Simulation summary

## BaCSnSr2 in #123
HSE06 results
DOS near EF (about ±0.2 eV): 0.443 states/eV per atom
Hill shear modulus: 30.01 GPa
modulus of elasticity (Hill average): 70.68 GPa
elastic stiffness constant C11: 76.99 GPa
elastic stiffness constant C12: 16.67 GPa
elastic stiffness constant C13: 13.27 GPa

## Ga4Mn in #58
rVV10 results
remark: not the ground state
DOS near EF (about ±0.2 eV): 0.454 states/eV per atom
spin polarization P close to the Fermi level: -1.37 %
largest atomic spin magnetic moment: 3.096 μ_B
observed: Ga4Mn (cubic PtHg4 type, Im-3m): ordered moment 0.8 μB (for Mn, 1.5 K, neutron powder diffraction)

## VWAuPt in Pmmm, on the lattice of VWRhPt
LDA results
DOS near EF (about ±0.2 eV): 0.987 states/eV per atom
mean Fermi velocity ⟨vF⟩: 3.292 10⁵ m/s

## HfMoNiSi2 in #119
r²SCAN results
DOS near EF (about ±0.2 eV): 0.616 states/eV per atom

## COZr2 in #51
BEEF-vdW results
DOS near EF (about ±0.2 eV): 0.284 states/eV per atom

## CHfN3Nb3 in #221
r2SCAN-L results
DOS near EF (about ±0.2 eV): 0.492 states/eV per atom

## Ir3RhTa2Ti2 in #69
LDA results
DOS near EF (about ±0.2 eV): 0.971 states/eV per atom

## WTa2S5Te in P3m1
TASK results
DOS near EF (about ±0.2 eV): 0.656 states/eV per atom

## RuTi4 in #87
HSE06 results
DOS near EF (about ±0.2 eV): 0.938 states/eV per atom

## AlInPb2 in #123
PBEsol results
DOS near EF (about ±0.2 eV): 0.439 states/eV per atom
mean Fermi velocity ⟨vF⟩: 10.50 10⁵ m/s
Hill shear modulus: 10.49 GPa
modulus of elasticity (Hill average): 29.25 GPa
elastic stiffness constant C11: 56.47 GPa
elastic stiffness constant C12: 42.26 GPa

## AlMn in #123, at 10 GPa
rVV10 results
DOS near EF (about ±0.2 eV): 0.978 states/eV per atom
mean Fermi velocity ⟨vF⟩: 2.872 10⁵ m/s
spin polarization P close to the Fermi level: -81.45 %
largest atomic spin magnetic moment: 1.757 μ_B
observed: AlMn (τ, P4/mmm) at ambient pressure: ordered moment 1.94 μB (for Mn)

## CuNiRhTi in #47
HSEsol results
DOS near EF (about ±0.2 eV): 0.173 states/eV per atom
mean Fermi velocity ⟨vF⟩: 4.255 10⁵ m/s
Hill shear modulus: 102.5 GPa
modulus of elasticity (Hill average): 266.3 GPa
Poisson's ratio (Voigt–Reuss–Hill average): 0.300
polycrystalline longitudinal sound velocity: 6.218 km s⁻¹